First-principles data

According to MACE-MPA-0 (machine-learned potential), Co<sub>2</sub>Al<sub>2</sub>PbSi [Imma, no. 74] has a lowest ω<sub>opt</sub>(Γ) (< 0 if imaginary) of 67.79 cm^-1.

At the r2SCAN meta-GGA level, Cd2Fe3Si [R-3m] (+1.6% biaxial strain in the (0001) plane) shows a lowest ω<sub>opt</sub>(Γ) (< 0 if imaginary) of 103.9 cm^-1.

According to GGA-PBEsol, Ti<sub>3</sub>InB [Pm-3m, no. 221] has a lowest ω<sub>opt</sub>(Γ) (< 0 if imaginary) of 151.5 cm^-1, a λ<sub>ep</sub> of 0.417 and a conduction-electron mean free path at 300 K of 2.754 nm.

Measurements on Zn2SiO4 (willemite) find a refractive index of 1.691 (natural mineral). Measurements on Zn2SiO4 (β) find a size of the birefringence of 0.009 (at 589 nm). At the GGA-PBEsol level, Zn2SiO4 [I-42d] shows a lowest ω<sub>opt</sub>(Γ) (< 0 if imaginary) of 101.2 cm^-1, an average ε<sub>∞</sub> of 3.506, a directionally averaged long-wavelength refractive index of 1.873 and a birefringence Δn (n<sub>e</sub> − n<sub>o</sub>) of -0.024.

According to PET-OMat-S (machine-learned potential), IrAlCu<sub>2</sub> [P4mm, no. 99] has a lowest ω<sub>opt</sub>(Γ) (< 0 if imaginary) of 128.6 cm^-1.

At the r2SCAN+D3(BJ) level, Se<sub>4</sub>O<sub>9</sub> [R-3, no. 148] (ε<sub>biax</sub> = -1% in the (0001) plane) shows a lowest ω<sub>opt</sub>(Γ) (< 0 if imaginary) of 67.89 cm^-1.

According to DFT-LDA, Y<sub>2</sub>SSe<sub>2</sub> [R-3m, no. 166] (with the lattice vectors of Bi<sub>2</sub>SSe<sub>2</sub>) has a lowest ω<sub>opt</sub>(Γ) (< 0 if imaginary) of 57.38 cm^-1.

At the GGA-PBEsol level, ScNb<sub>2</sub>Mg [P4/mmm, no. 123] shows a lowest ω<sub>opt</sub>(Γ) (< 0 if imaginary) of 151.3 cm^-1.

According to SevenNet-0+D3(BJ) (machine-learned potential), Ti<sub>2</sub>N<sub>2</sub>O [I4/mmm, no. 139] has a lowest ω<sub>opt</sub>(Γ) (< 0 if imaginary) of 158.2 cm^-1.

At the GGA-PBEsol level, Ca<sub>3</sub>AlN<sub>3</sub> [P4/mmm, no. 123] shows a lowest ω<sub>opt</sub>(Γ) (< 0 if imaginary) of 118.0 cm^-1.

At the r2SCAN+D3(BJ) level, Ti<sub>3</sub>Te<sub>5</sub>Se [R3, no. 146] shows a lowest ω<sub>opt</sub>(Γ) (< 0 if imaginary) of 89.99 cm^-1.

At the GGA-PBEsol level, AgCuSn<sub>2</sub> [P4/mmm, no. 123] shows a lowest ω<sub>opt</sub>(Γ) (< 0 if imaginary) of 29.04 cm^-1.

According to HSE06 hybrid DFT, BaSrCu2Zn2 [P-3m1] has a lowest ω<sub>opt</sub>(Γ) (< 0 if imaginary) of 57.98 cm^-1.

According to GGA-PBEsol, Ti<sub>2</sub>Mo [I4/mmm, no. 139] has a lowest ω<sub>opt</sub>(Γ) (< 0 if imaginary) of 143.5 cm^-1.

According to r2SCAN meta-GGA, MgTiCuZn [F-43m] (at 10 GPa) has a lowest ω<sub>opt</sub>(Γ) (< 0 if imaginary) of 150.7 cm^-1.

At the PET-OMat-S (machine-learned potential) level, VTi3C4 [Cmmm] shows a lowest ω<sub>opt</sub>(Γ) (< 0 if imaginary) of 195.7 cm^-1.

According to rev-vdW-DF2, KCuI<sub>2</sub> [I-42d, no. 122] (remark: doubtful: it relaxed to a cell whose proportions differ from the given one's by over 8%) has a lowest ω<sub>opt</sub>(Γ) (< 0 if imaginary) of 30.56 cm^-1.

Experiment gives unstrained CaMg2Bi2 (P-3m1) a thermal conductivity of 2.91 W/(m K) (polycrystal, 295 K, less the electrons' part, measured total less Wiedemann-Franz electronic part). Experiment gives unstrained CaMg2Bi2 (P-3m1) a thermal conductivity of 2.9 W/(m K) (polycrystal, 302 K, less the electrons' part). According to r2SCAN meta-GGA, CaMg<sub>2</sub>Bi<sub>2</sub> [P-3m1, no. 164] (ε<sub>biax</sub> = +0.75% in the (0001) plane) has a lowest ω<sub>opt</sub>(Γ) (< 0 if imaginary) of 58.09 cm^-1, a direction-averaged lattice contribution to the thermal conductivity at 300 K of 4.518 W/(m·K), a phonon thermal conductivity κ<sub>ph</sub> in the plane normal to c at 300 K of 4.606 W/(m·K), a c-axis κ<sub>lat</sub> at 300 K of 4.343 W/(m·K) and an isotropic average of the lattice thermal conductivity tensor at 300 K in the absence of isotopic disorder of 4.544 W/(m·K).

At the HSE06 hybrid DFT level, V<sub>3</sub>B<sub>4</sub> [Immm, no. 71] shows a lowest ω<sub>opt</sub>(Γ) (< 0 if imaginary) of 240.9 cm^-1.

According to r2SCAN meta-GGA, AsNO [P-4] has a lowest ω<sub>opt</sub>(Γ) (< 0 if imaginary) of 67.40 cm^-1, a direction-averaged lattice contribution to the thermal conductivity at 300 K of 16.30 W/(m·K), a phonon thermal conductivity κ<sub>ph</sub> in the plane normal to c at 300 K of 18.64 W/(m·K), a c-axis κ<sub>lat</sub> at 300 K of 11.64 W/(m·K) and an isotropic average of the lattice thermal conductivity tensor at 300 K in the absence of isotopic disorder of 16.31 W/(m·K).

According to AM05, tetragonal copper cadmium germanium selenide (ε<sub>biax</sub> = -3.6% in the (001) plane) has a lowest ω<sub>opt</sub>(Γ) (< 0 if imaginary) of 38.96 cm^-1.

According to GGA-PBEsol, Ba<sub>2</sub>TlNbO<sub>6</sub> [Fm-3m, no. 225] has a lowest ω<sub>opt</sub>(Γ) (< 0 if imaginary) of -113.4 cm^-1, an average ε<sub>∞</sub> of 5.519, a directionally averaged long-wavelength refractive index of 2.349 and a birefringence Δn (n<sub>e</sub> − n<sub>o</sub>) of 0.000.

At the GGA-PBEsol level, MgHgZn2Te4 [P3m1] shows a lowest ω<sub>opt</sub>(Γ) (< 0 if imaginary) of 20.34 cm^-1.

According to r2SCAN meta-GGA, Ba<sub>2</sub>H<sub>2</sub>O<sub>2</sub>ClBr [P3m1, no. 156] (with the lattice vectors of Sr<sub>2</sub>H<sub>2</sub>O<sub>2</sub>ClBr) has a lowest ω<sub>opt</sub>(Γ) (< 0 if imaginary) of 40.43 cm^-1.